Simulation summary

| crystal | symmetry | case | functional | remark | result | experiment |
|---|---|---|---|---|---|---|
| As<sub>2</sub>Ba<sub>3</sub>Bi | P-62m | - | optB88-vdW | - | average volume per atom 39 Å^3/atom | - |
| Br<sub>6</sub>InSeTl | I-4 | - | LDA | - | polycrystalline transverse sound velocity 1.103 km/s; elastic Debye temperature θ<sub>D</sub> 121.7 K | - |
| B20 cobalt monosilicide | P2<sub>1</sub>3 | +2.4% uniaxial strain along [110] | GFN1-xTB (tight binding) | - | strain-induced change in total energy 3.777 meV per atom; σ (uniaxial, tension positive) 4.279 GPa | - |
| AlIn<sub>2</sub>P<sub>3</sub> | Cm | - | r²SCAN | - | minimum optical phonon frequency ω<sub>min</sub> at the Γ point (imaginary modes negative) 40.17 cm^-1 | - |
| AgPd<sub>2</sub>W | P4/mmm | +1.5% biaxial strain in the (001) plane, other dimensions held | r²SCAN | - | mean nearest-neighbour (NN) spacing 2.764 angstrom; shortest Ag–X distance (X in the first shell) 2.839 angstrom; largest Ag–ligand distance in the first coordination shell 2.912 angstrom | - |
| AgCuF<sub>6</sub> | R-3 | +2.4% biaxial strain in the (11-20) plane | HSE06 | - | highest spin magnetic moment among all atomic sites 1.241 μ_B; average in-plane stress (tensile positive) 2.333 GPa | - |
| Fe<sub>3</sub>Ga | Immm | +2% uniaxial strain along [010] | PBEsol+SOC | - | DOS within ~0.2 eV of E<sub>F</sub> 0.672 states/eV per atom; highest spin magnetic moment among all atomic sites 2.355 μ_B; largest orbital moment magnitude on any atom 0.071 μ_B | unstrained Fe3Ga (Fm-3m): ordered moment 2.5 μB (for Fe) |
| Sb2S2Te | C2/m | - | LDA | doubtful: it includes the strain energy of another functional's geometry | relative total energy (R-3m phase taken as zero) 7.89 meV per atom | - |
| LiScTe<sub>2</sub> | R-3m | - | GGA-PBEsol | doubtful: the gap is so narrow that the bands may be inverted | effective mass of electrons 0.44 m_e | - |
| BaFPt | R-3m | - | GGA-PBEsol | - | minimum optical phonon frequency ω<sub>min</sub> at the Γ point (imaginary modes negative) 54.49 cm^-1; κ<sub>l</sub>,avg (300 K) 5.852 W/m·K; lattice contribution to the thermal conductivity normal to the c axis at 300 K 7.576 W/m·K; κ<sub>ph</sub> ∥ c at 300 K 2.404 W/m·K; mean κ<sub>lat</sub> of the monoisotopic crystal at T = 300 K 5.881 W/m·K | - |
| Al<sub>2</sub>S<sub>2</sub>Se | Cc | - | r2SCAN+SOC | - | E<sub>form</sub> -1.2 eV/atom | - |
| Al<sub>5</sub>As<sub>3</sub>In<sub>2</sub>Sb<sub>4</sub> | R3m | - | GGA-PBEsol | - | minimum optical phonon frequency ω<sub>min</sub> at the Γ point (imaginary modes negative) 26.34 cm^-1 | - |